## GaAl3Sb3As (Pmm2), +0.75% biaxial strain in the (100) plane
revTPSS results
average volume per atom: 28 Å^3/atom

## TiTaNb6 (Amm2)
r²SCAN+SOC results
average volume per atom: 18 Å^3/atom

## WMnFeAl (F-43m), +1% equibiaxial strain in (001)
BEEF-vdW results
average volume per atom: 13 Å^3/atom

## wurtzite beryllia, -0.75% equibiaxial strain in (11-20)
Tersoff (force field) results
average volume per atom: 7 Å^3/atom
measured: unstrained BeO (P63mc): volume = 6.90 Å³/atom (diffraction)

## PdMg5 (P-62m)
SevenNet-0 (machine-learned potential) results
average volume per atom: 20 Å^3/atom

## InGa3PSb3 (P3m1), -1% uniaxial strain along [0001]
HSE12+SOC results
average volume per atom: 28 Å^3/atom

## BCT-zinc(II) oxide, uniaxial strain ∥ [001]: +1.6%
DFT-PBEsol results
average volume per atom: 12 Å^3/atom
measured: unstrained ZnO (P63mc): volume = 11.90 Å³/atom (293 K, diffraction)

## aluminium niobate (Cmmm), uniaxial strain ∥ [100]: +1.5%
hybrid DFT (HSE06) results
average volume per atom: 10 Å^3/atom

## BaSr2Tl3Sn3H3 (R3)
MACE-MPA-0 (machine-learned potential) results
average volume per atom: 26 Å^3/atom

## Ag2Ga2SeSTe2 (C2), +0.5% equibiaxial strain in (001)
DFT (LDA) results
average volume per atom: 25 Å^3/atom

## NbCrN (P4/nmm), -2% uniaxial strain along [001]
OFR2 results
average volume per atom: 11 Å^3/atom
measured: unstrained NbCrN (P4/nmm): volume = 11.36 Å³/atom (diffraction)

## Mg2Ge2PSb3 (C2)
DFT (r2SCAN) results
average volume per atom: 29 Å^3/atom

## ScInSb2Te6 (R3m)
rVV10 results
average volume per atom: 33 Å^3/atom

## Ba2MgAl2O6 (R-3m)
r²SCAN+D4 results
average volume per atom: 15 Å^3/atom

## ZnTeO4 (P2/c), +3.6% equibiaxial strain in (010)
DFT-PBEsol results
average volume per atom: 12 Å^3/atom

## Pd3Cu5 (Cmmm)
DFT (r2SCAN) results
average volume per atom: 13 Å^3/atom

## tin sesquisulfide (C2/m)
r²SCAN+rVV10 results
average volume per atom: 23 Å^3/atom
measured: Sn2S3 (Pnma): volume = 23.28 Å³/atom (diffraction)

## CdHg2Zn2Se5 (I-4m2), +1% equibiaxial strain in (001)
CAM-B3LYP results
average volume per atom: 27 Å^3/atom

## gallium antimonate (P21/c)
HSE12s results
average volume per atom: 11 Å^3/atom

## Ba2Zn4Al2SiGe (Amm2)
hybrid DFT (HSE06) results
average volume per atom: 22 Å^3/atom

## BaLa2Fe (R3m)
BEEF-vdW results
average volume per atom: 37 Å^3/atom

## NbH (Cccm)
vdW-DF3-opt2 results
average volume per atom: 10 Å^3/atom

## CB4Cl6O (R3m)
PET-OMat-S+D3(BJ) (machine-learned potential) results
average volume per atom: 22 Å^3/atom
measured: volume = 22.69 Å³/atom (292 K, diffraction)

## HfCuSn (P63mc)
DFT (r2SCAN) results
average volume per atom: 18 Å^3/atom